First-principles data

Crystal  Symmetry  System  measured  Method  Remark  Result
YLuSiGeO7  No. 1  -  -  r2SCAN meta-GGA  -  volumetric mass density 5.394 g/cc; average nearest-neighbor distance 1.776 Å; lattice parameter a 4.842 Å; b-axis length 5.655 Å; c 5.673 Å; mean nearest-neighbour (NN) distance of germanium for a coordination number of 4 1.745 Å
Hf3SnSe3S5  Cm  -  -  DFT (PBE)  -  density of states within about 0.4 eV of the Fermi energy 0.136 states/eV per atom
Cd2ZnSSe2  No. 119  (100) surface plane, 10.5 Å film  -  DFT-LDA  -  CBM depth below vacuum 4.5 eV
CuTe  -  neutral Te vacancy in a sheet, 32-atom cell  -  DFT (PBEsol)  doubtful  E_vac − E_F 4.6 eV
PtS2 (platinum disulfide)  No. 164  2D sheet, 3 layers  PtS2 (1T layered, P-3m1): band gap = 1.03 eV (few layers, film, 3.8 nm, 77 K, STS)  DFT (PBE)  -  calculated bandgap energy 0.6 eV
SnGeTe2  No. 8  (010) surface plane, 6.4 Å film  -  DFT (PBEsol)  -  average nearest-neighbor distance 2.753 Å; slab thickness between the outermost nuclei 4.273 Å; shortest interatomic distance 2.567 Å
HfZr2TiSi4  Pm  Nb substituting for Zr (site 4 of 4), 12.5% Nb  -  r2SCAN meta-GGA  -  lattice parameter a 6.825 Å; b-axis length 3.742 Å; c 10.41 Å; mean dopant-site bond length (CN = 7) 2.728 Å; per-atom volume change ΔV/V_0 -0.983 %
Mg3Se2S  No. 36  -  -  HSE06@PBE  -  calculated bandgap energy 3.8 eV